1. AgRh$_{2}$Sr$_{6}$ (space group P-31m, #162), palladium atom occupying a rhodium lattice site (PdRh), 16.7% Pd: r2SCAN DOS near E$_{F}$ (about ±0.4 eV) 0.553 states/eV per atom
2. CsSe$_{2}$TeTl (space group C2/m, #12), (0 0 1) slab, 9.0 Å film: PBEsol (remark: doubtful) WF 3.61 eV
3. Hf$_{3}$N$_{5}$NbTi (space group R3m, #160), neutral hafnium-on-niobium antisite defect (HfNb), 40-atom cell, from the pure elements: PET-MAD-S 1.6 (machine-learned potential) ΔE$_{f}$ -1.63 eV
4. HSnTi$_{3}$ (space group Pm-3m, #221), neutral vacant hydrogen site (VH), 35-atom cell: r2SCAN DOS near E$_{F}$ (about ±0.4 eV) 0.982 states/eV per atom
5. CdO (space group I4/m, #87), (1 0 1) slab, 10.4 Å film: HSE06 surface energy per unit area 0.51 J/m²; vs experimental value: CdO (Fm-3m): mean surface energy = 0.5 J/m² (rough surface enthalpy from heat of dissolution of powder, heat of solution calorimetry)
6. Ru2GaB (space group P21/m), Zn substituting for Ga, 1 in 8: SevenNet-0 (machine-learned potential) substitutional energy 0.47 eV
7. GdTiO3 (space group Pnma), (001) surface, 8.0 Å film: PBEsol mean nearest-neighbor separation 1.990 Å, film thickness measured between the outermost atomic centers 7.045 Å, shortest interatomic distance d$_{min}$ 1.810 Å
8. CsAgCl3 (space group I4/mmm): r2SCAN-L (remark: doubtful) DOS near E$_{F}$ (about ±0.4 eV) 0.241 states/eV per atom
9. Ga$_{2}$PdY (space group Cmcm, #63), germanium atom occupying a gallium lattice site (GeGa), 1 in 16: r2SCAN DOS near E$_{F}$ (about ±0.4 eV) 0.355 states/eV per atom
10. CdCl$_{6}$KSb (space group P312, #149), (11-20) slab, 10.3 Å film: N12 theoretical smallest direct gap 3.354 eV
11. Al$_{4}$InY$_{5}$ (space group P4/mmm, #123), (1 1 0) slab, 5.1 Å film: PBEsol DOS near E$_{F}$ (about ±0.2 eV) 0.726 states/eV per atom
12. As$_{4}$MoNb (space group P2/m, #10): HSE06 DOS near E$_{F}$ (about ±0.4 eV) 0.240 states/eV per atom
13. BiLiSr (space group Pnma, #62), (1 0 0) slab, 8.1 Å film: MVS ionization potential 4.11 eV
14. AlCa$_{2}$F$_{8}$, (100) surface slab, about 13 Å thick (on the ordered crystal's own axes), with Mg for the outermost Ca: HISS theoretical bandgap energy 0.00 eV
15. La$_{2}$ScTe$_{6}$Y$_{3}$ (space group P-1, #2), neutral scandium-on-yttrium antisite defect (ScY) (site 1 of 2), 36-atom cell, from the pure elements: LDA (remark: doubtful: it includes the strain energy of another functional's geometry) ΔE$_{f}$ 0.75 eV
16. delta-O$_{3}$U: MACE-MPA-0 (machine-learned potential) V/N 18.3 Å^3/atom; vs experimental value: volume = 18.06 Å³/atom (diffraction)
17. Ag$_{2}$S$_{6}$TeV$_{3}$ (space group P-62m, #189): r2SCAN DOS near E$_{F}$ (about ±0.4 eV) 0.433 states/eV per atom
18. In7P2Sb5 (space group Cm): TM theoretical energy gap between occupied and unoccupied states 0.000 eV
19. MnPd$_{10}$ (space group C2/m, #12): r2SCAN+rVV10 DOS near E$_{F}$ (about ±0.4 eV) 1.110 states/eV per atom, spin polarization near the Fermi level -21.30 %, maximum site-projected spin moment 4.258 Bohr magnetons
20. Cu$_{6}$GeZn$_{5}$ (space group P2/m, #10): r2SCAN formation energy -0.05 eV per atom
21. C$_{2}$Hf$_{3}$N (space group P-3m1, #164), (10-10) slab, 11.2 Å film: HSE06 (remark: doubtful: it includes the strain energy of another functional's geometry) surface energy per unit area 4.21 J/m²
22. AsBa$_{3}$Na$_{3}$Sb$_{2}$, (10-10) surface slab, about 7 Å thick (on the ordered crystal's own axes), with Ca for the outermost Ba: HSE06 ionization potential 3.80 eV
23. Ti3ZnAl2 (space group P4/mmm): PBEsol stiffness matrix element C33 165.1 GPa, stiffness matrix element C44 114.6 GPa, Poisson's ratio ν$_{H}$ in the Hill approximation 0.281, isotropic aggregate V$_{P}$ 6.569 km/s, polycrystalline transverse sound velocity 3.624 km/s, θ$_{D}$ from the mean sound velocity 482.8 K
24. InPt$_{4}$, (100) surface slab, about 9 Å thick ({310} on the underlying cubic axes), with Ni for the outermost Pt: optB86b-vdW net spin moment 0.10 Bohr magnetons per atom
25. H$_{6}$HfK$_{2}$ (space group P-62m, #189), (10-10) slab, 10.9 Å film: r2SCAN ionization potential 4.07 eV
26. wurtz-kesterite CoLi$_{2}$S$_{4}$Sn, zinc atom occupying a lithium lattice site (ZnLi) (site 2 of 2), 1 in 8: HSE06 substitutional energy 1.88 eV
27. Br$_{2}$S$_{2}$Zr (space group P-1, #2), nanosheet, 4 layers: HSE06+D3(BJ) (remark: doubtful: the cell may not be fully relaxed) theoretical smallest direct gap 2.333 eV, hole effective mass (harmonic mean over directions) 2.388 m_0
28. Mn3Co5Ni2 (space group P4mm): PET-OMat-S (machine-learned potential) (remark: not the ground state) stiffness matrix element C44 143.7 GPa, Poisson's ratio ν$_{H}$ in the Hill approximation 0.144
29. anti-ThCr2Si2-type BiGd$_{2}$O$_{2}$, (1 0 0) slab, 3.9 Å film: PET-OMat-S (machine-learned potential) surface energy per unit area 0.72 J/m²
30. LaZn2Ga2 (space group Fmmm): PET-OMat-S (machine-learned potential) V/N 20.1 Å^3/atom
31. LaYRhCu, (110) film, about 10 Å thick, with Pr for the outermost La: PBEsol net spin moment 0.33 Bohr magnetons per atom
32. NiY$_{2}$Zn (space group Fm-3m, #225), (1 1 0) slab, 7.3 Å film: LDA WF 2.87 eV